DFT results

ScAlO3 perovskite (Pnma), Ba substituting for Sc, 1 in 8 | hybrid DFT (HSE06) | calculated largest gap near EF 5.226 eV | calculated gap between the highest occupied and lowest unoccupied levels 0.665 eV | total magnetic moment per cell 1 Bohr magnetons | maximum local spin moment 0.279 Bohr magnetons
cubic Ba2OsInO6 (Fm-3m) | DFT-PBEsol (remark: not the ground state) | maximum local spin moment 1.485 Bohr magnetons
trigonal Ti2V4W3 (P-3m1), (11-20) slab, 8.7 Å thick | DFT (r2SCAN) | E_vac − EF 4.75 eV
monoclinic AuBiOSe (P21), Te incorporated on the Se sublattice (Te_Se) (site 1 of 2), 1 out of 8 | DFT-PBEsol | ΔE_sub 0.36 eV
tetragonal CaHf4Zn5 (P4/mmm), (110) slab, 7.0 Å thick | DFT-PBEsol | surface formation energy 1.57 J/m2
monoclinic Cd5HgO6 (C2/m), (010) slab, 10.0 Å thick | DFT (r2SCAN) | mean distance to the closest neighbouring atom 2.280 Å | extent of the slab's atomic coordinates along the surface normal 8.230 Å | smallest interatomic separation 2.262 Å
monoclinic Y2CrMoCSi2 (Cm), (010) slab, 9.3 Å thick | optPBE-vdW (remark: doubtful: it includes the strain energy of another functional's geometry) | surface formation energy 2.19 J/m2
monoclinic In7GaSe5S3 (Pm) | r2SCAN+D3(BJ) | mean spacing of neighbouring layers 8.321 Å
tetragonal RaPo3 (P4/mbm), As incorporated on the Po sublattice (As_Po) (6-fold site), 1 out of 24 | DFT-PBEsol | calculated largest gap near EF 0.502 eV | calculated gap between the highest occupied and lowest unoccupied levels 0.000 eV
hexagonal SrGa5 (P6/mmm), (11-20) slab, 9.1 Å thick | optB88-vdW (remark: doubtful: it includes the strain energy of another functional's geometry) | surface formation energy 0.70 J/m2
tetragonal BaNbAs (P4/nmm), neutral interstitial O atom (O_i), pure-element reservoirs, 24-atom supercell | hybrid DFT (HSE06) (remark: doubtful: it includes the strain energy of another functional's geometry) | formation energy -3.53 eV
orthorhombic PtRh5Al6 (Cmmm) | PET-OMat-S (machine-learned potential) | formation energy per atom -1.05 eV/atom
monoclinic lutetium vanadate (P2/c), (001) slab, 10.1 Å thick | DFT-PBEsol | calculated band-gap energy 2.28 eV [experiment: bulk LuVO4 (I41/amd): band gap 3.76 eV (optical absorption)]
tetragonal BaScSn (P4/nmm), (100) slab, 7.4 Å thick | r2SCAN+rVV10 | DOS near EF (about ±0.2 eV) 1.322 states/eV per atom
rocksalt tin(II) selenide (Fm-3m), Fe incorporated on the Sn sublattice (Fe_Sn), 1 out of 16 | hybrid DFT (HSE06) | calculated gap between the highest occupied and lowest unoccupied levels 0.063 eV | total magnetic moment per cell 4 Bohr magnetons | maximum local spin moment 3.538 Bohr magnetons
tetragonal Cr8Co (I4/mmm), neutral interstitial C atom (C_i), Co-rich limit, 27-atom supercell | MACE-MPA-0 (machine-learned potential) | formation energy 0.43 eV